## monoclinic Co₂Ba₂O₅ (space group Cc)
r2SCAN+U results
V/N: 15.7 Å³/atom

## tetragonal SnTiBa₂O₆ (space group P4/mmm)
DFT (PBE) results
magnetization M: 0.00 Bohr magnetons per atom

## cubic TlYb₃ (space group Pm-3m)
r2SCAN meta-GGA results
formation energy from the elements: -0.28 eV atom⁻¹

## Au4Al (space group P4/mnc)
r2SCAN meta-GGA results
V/N: 18.6 Å³/atom
experimental value: Au4Al (P213): volume 16.59 Å³/atom (diffraction)

## triclinic Bi₂GeTeO₈ (space group P-1), gap: HSE06, wavelength: 589, thickness: 500
r2SCAN with independent particles and HSE06's gap, at long wavelengths results
long-wavelength refractive index (IPA): 2.19
static birefringence Δn (IPA): 0.077

## orthorhombic AlNaRb₂P₂ (space group Ibam)
HSE06 hybrid DFT results
theoretical band gap: 2.18 eV

## monoclinic PtIrTaMg (space group Cm)
r2SCAN meta-GGA results
formation energy from the elements: -0.57 eV atom⁻¹

## orthorhombic FeGaO3 (space group Pna21)
r2SCAN meta-GGA results
maximum atomic magnetic moment μ_max: 3.73 μ_B
saturation magnetisation μ_0M_s: 0.00 T
FM stabilisation energy against the most favourable competing order: -246 meV per magnetic atom
experimental value: ordered moment 4.5 μB (Pc2_1n, for Fe, Fe2 site), saturation moment per atom 0.09 μB (orthorhombic Pc2_1n, ceramic, 5 K, vibrating sample magnetometry)

## tetragonal NbCrN (space group P4/nmm)
DFT (PBEsol) results
density: 8.07 g/cm³
electronic density of states at the Fermi level N(EF): 0.38 per eV per atom

## ThO(CN2) (space group P21/m)
HSE06 hybrid DFT results
theoretical min. direct gap: 4.34 eV

## monoclinic CrVO₄H (space group Pm)
r2SCAN+U results
V/N: 8.9 Å³/atom

## triclinic AgRaF₆ (space group P-1)
r2SCAN meta-GGA results
V/N: 15.2 Å³/atom

## orthorhombic AuTlS₂ (space group Imma)
r2SCAN meta-GGA results
magnetization M: 0.00 Bohr magnetons per atom

## orthorhombic HgAgSbSe₃ (space group Cmc2₁)
r2SCAN+rVV10 results
theoretical min. direct gap: 0.90 eV

## tetragonal Ta₄Ti (space group I4/m)
r2SCAN meta-GGA results
V/N: 17.9 Å³/atom

## tetragonal Fe₅Na₃O₈ (space group P-4)
r2SCAN+U results
V/N: 12.9 Å³/atom

## LiBO2 (space group P21/c)
HSE06 hybrid DFT results
theoretical band gap: 7.43 eV
experimental value: optical gap 7.56 eV (vacuum-UV transmission cutoff)

## tetragonal VRbF₄ (space group P4/mmm)
r2SCAN linear response, Monte Carlo results
linear-response Néel temperature TN: 45 K

## CaMgZr2N4 (space group R-3m)
r2SCAN meta-GGA results
magnetization M: 0.00 Bohr magnetons per atom

## orthorhombic TaTlS₃ (space group Pnma)
HSE06 hybrid DFT results
theoretical min. direct gap: 1.12 eV
experimental value: optical gap 0.78 eV (at an unstated temperature)

## D022 VPd3 (space group I4/mmm)
DFT (PBE) results
maximum atomic magnetic moment μ_max: 1.06 μ_B
saturation magnetisation μ_0M_s: 0.00 T
absolute value of the spin polarization at EF: 0.0 %
FM stabilisation energy against the most favourable competing order: -31 meV per magnetic atom

## trigonal InAg₂Gd₃ (space group P-3m1)
r2SCAN meta-GGA results
G: 19 GPa
E: 53 GPa

## tetragonal MoO₅P (space group P4/n)
r2SCAN+U+rVV10 results
remark: the magnetic order is undecided
maximum atomic magnetic moment μ_max: 0.43 μ_B
saturation magnetisation μ_0M_s: 0.15 T
FM stabilisation energy against the most favourable competing order: 0.0 meV per magnetic atom

## rhombohedral PbLiF₃ (space group R3c)
HSE06 hybrid DFT results
theoretical min. direct gap: 5.67 eV